DFT results

compound; symmetry; theory; result; measured
Ni2P; P-62m; B3LYP; "lattice constant a 5.897 Å; lattice constant c 3.373 Å"; a = 5.857 Å (Fe2P type, XRD)
C14 TiCr₂; -; HSE06; "lattice constant a 5.498 Å; lattice constant c 7.582 Å"; a = 4.932, c = 7.961 Å (MgZn2 type (C14), high-temperature phase)
MnP-type iridium monosilicide; No. 62; PBEsol; "lattice constant a 5.532 Å; lattice constant b 3.229 Å; lattice constant c 6.266 Å"; a = 5.546 Å (powder, on the paper's own axes)
hexagonal tungsten boride (W₅B₂₁); No. 176; LDA; "lattice constant a 8.896 Å; lattice constant c 6.276 Å"; -
cubic silicon hexaboride; -; optB88-vdW; lattice constant a 4.139 Å; a = 4.13 Å (diffraction)
hexagonal terbium indate; No. 185; PBE+D3; "lattice constant a 6.335 Å; lattice constant c 12.324 Å"; a = 6.319, c = 12.295 Å (hexagonal YMnO3 type)
monoclinic Bi₃O₄Cl; No. 15; SCAN; "lattice constant a 19.254 Å; lattice constant b 5.686 Å; lattice constant c 5.706 Å; cell angle β 106.00 degrees"; -
Er; P63/mmc; AM05; "lattice constant a 3.526 Å; lattice constant c 5.477 Å"; a = 3.559, c = 5.585 Å (hcp, 297 K)
trirutile cobalt tantalate; -; PBE0; "lattice constant a 4.747 Å; lattice constant c 9.147 Å"; a = 4.736, c = 9.171 Å (powder, neutron diffraction)
cubic Er-Pt compound ErPt₂; No. 227; PBE0; lattice constant a 7.591 Å; a = 7.575 Å (diffraction)
K2CrO4; Pnma; r²SCAN+D4; "lattice constant a 7.608 Å; lattice constant b 5.817 Å; lattice constant c 10.301 Å"; a = 7.663, b = 5.922, c = 10.388 Å (diffraction, on the paper's own axes)
CuAu-I-type platinum manganese; -; revPBE; "lattice constant a 2.831 Å; lattice constant c 3.728 Å"; a = 2.83 Å (β', CuAu I type (L1_0), primitive tetragonal cell)
BiNbO4; Pnna; r²SCAN+D3; "lattice constant a 5.682 Å; lattice constant b 11.671 Å; lattice constant c 4.992 Å"; a = 5.683, b = 11.717, c = 4.985 Å (diffraction, on the paper's own axes)
rhombohedral Li-Al compound Li₃Al₂; No. 166; PBEsol; "lattice constant a 4.430 Å; lattice constant c 14.011 Å"; a = 4.482, c = 14.18 Å (powder X-ray diffraction)
hexagonal sodium peroxide; No. 189; RPBE; "lattice constant a 6.402 Å; lattice constant c 4.615 Å"; a = 6.22, c = 4.47 Å
diamond-cubic Ge; Fd-3m; optB88-vdW; lattice constant a 5.750 Å; a = 5.657 Å (diamond)
carlinite (thallium(I) sulfide); -; PBE; "lattice constant a 12.632 Å; lattice constant c 19.324 Å"; a = 12.12, c = 18.175 Å (carlinite)
YGa2; P6/mmm; HSE06; "lattice constant a 4.193 Å; lattice constant c 4.135 Å"; a = 4.197, c = 4.094 Å (polycrystal, powder X-ray diffraction)
monoclinic Ba₂CuTeO₆; No. 12; r²SCAN; "lattice constant a 10.279 Å; lattice constant b 5.720 Å; lattice constant c 10.159 Å; cell angle β 107.93 degrees"; -
monoclinic calcium dialuminate; No. 15; PBE0; "lattice constant a 12.866 Å; lattice constant b 8.880 Å; lattice constant c 5.446 Å; cell angle β 106.49 degrees"; a = 12.894, b = 8.89, c = 5.449 Å (powder, X-ray diffraction, on the paper's own axes)
A15 V₃Ir; -; PBE; lattice constant a 4.782 Å; a = 4.785 Å (Cr3Si type)
rhombohedral AgBiP₂Se₆; No. 148; HSEsol; "lattice constant a 6.615 Å; lattice constant c 40.772 Å"; a = 6.652, c = 39.615 Å (single crystal, 298 K, single-crystal X-ray diffraction)
W10O29; P2/m; r²SCAN+U; "lattice constant a 12.139 Å; lattice constant b 3.775 Å; lattice constant c 23.650 Å; cell angle β 94.77 degrees"; a = 12.08, b = 3.782, c = 23.62 Å (polycrystal, powder X-ray diffraction, on the paper's own axes)
Na2O; Fm-3m; r²SCAN; lattice constant a 5.482 Å; a = 5.55 Å (fluorite, X-ray diffraction)